| Formula | Symmetry | Case | lab value | Method | Average volume per atom [Å³/atom] |
|---|---|---|---|---|---|
| Zn$_2$InBi$_2$ | No. 139 | - | - | r²SCAN+SOC | 27.0 |
| RhMn3Ag2 | Pm | - | - | r²SCAN | 15.6 |
| AgAu3O4 | P-1 | P-1 order with 46% unlike pairs | - | PBEsol | 15.6 |
| POCl3 | Pmn21 | - | - | HSE06+D3 | 29.8 |
| Hg$_2$Cd$_4$S$_3$Se$_3$ | No. 156 | +1.6% (0001) biaxial strain | - | Stillinger-Weber (force field) | 26.9 |
| Y$_3$Ru$_2$Zn$_4$ | No. 12 | - | - | SG4 | 18.6 |
| C$_{10}$H$_{14}$O$_4$Pt | No. 2 | at 1.5 GPa | C10H14O4Pt (P-1) at ambient pressure: volume = 9.54 Å³/atom (200 K, diffraction) | rVV10 | 8.5 |
| Ca$_2$In | No. 62 | -1% (001) biaxial strain | unstrained Ca2In (Pnma): volume = 32.53 Å³/atom (diffraction) | PET-MAD-S 1.6 (machine-learned potential) | 31.5 |
| BaSeI | No. 71 | - | - | r²SCAN | 41.6 |
| rutile SnO$_2$ | No. 136 | +3% (100) biaxial strain | unstrained SnO2 (P42/mnm): volume = 11.91 Å³/atom (diffraction) | r²SCAN+rVV10 | 12.2 |
| Zr$_4$GaCdC$_2$ | No. 187 | - | - | PET-MAD-S 1.6 (machine-learned potential) | 17.7 |
| BiF$_3$ | No. 194 | at 2.5 GPa | BiF3 (Fm-3m) at ambient pressure: volume = 12.10 Å³/atom (295 K, diffraction) | PBEsol+D3(BJ) | 12.3 |
| tellurite (TeO$_2$) | - | under uniaxial strain of +1.6% in the [001] direction | unstrained TeO2 (Pbca): volume = 15.36 Å³/atom (diffraction) | PET-OMat-S+D3(BJ) (machine-learned potential) | 15.3 |
| HgZnSeTe | C2 | P1 order with 67% unlike pairs | - | HSE06 | 29.0 |
| K$_2$AlGaSe$_4$ | No. 5 | C2 atomic arrangement with 100% mixed pairs | - | PBEsol | 29.3 |
| Ga$_4$BN$_2$As$_3$ | No. 160 | - | - | r²SCAN | 17.0 |
| Cd2Sn2Se3Te | P4mm | - | - | PET-OMAD-S (machine-learned potential) | 25.5 |
| RuGaCl$_6$ | No. 148 | +3% (0001) biaxial strain | - | CHGNet 0.3.0 (machine-learned potential) | 23.2 |
| AgCuHgGeSe$_4$ | No. 39 | - | - | PET-OMat-S (machine-learned potential) | 25.9 |
| YPt$_2$Ge$_2$ | No. 129 | at 3 GPa | - | rev-vdW-DF2 | 18.3 |
| CoCu$_3$Pt$_4$ | No. 123 | - | - | EAM (force field) | 12.8 |
| beta-ZrSi | Cmcm | +1.5% uniaxial strain along [100] | unstrained ZrSi (Cmcm): volume = 17.49 Å³/atom (diffraction) | r²SCAN-L | 17.7 |
| NaUO3 | Pm-3m | - | NaUO3 (Pnma): volume = 14.14 Å³/atom (diffraction) | SevenNet-l3i5 (machine-learned potential) | 15.8 |
| Cr6IrRh | Pm-3 | - | - | r²SCAN | 12.1 |
| CeAl | No. 63 | - | - | PBEsol | 21.5 |
| LaCoAs | No. 109 | - | - | MACE-MPA-0 (machine-learned potential) | 20.3 |
| Lu6Te2S | C2/m | - | - | r²SCAN | 27.8 |
| Au$_4$Zn$_4$Ge | No. 139 | - | - | r²SCAN | 16.1 |
| Mn$_2$Ge | No. 194 | +0.75% (0001) biaxial strain | - | CHGNet 0.3.0 (machine-learned potential) | 13.1 |
| CrMo$_7$ | No. 123 | - | - | PET-OMat-S (machine-learned potential) | 15.3 |
| Pd$_4$Au$_2$Ag$_3$ | No. 12 | - | - | EAM (force field) | 15.8 |
| CdGaSiN$_3$ | No. 9 | - | - | PBEsol | 11.7 |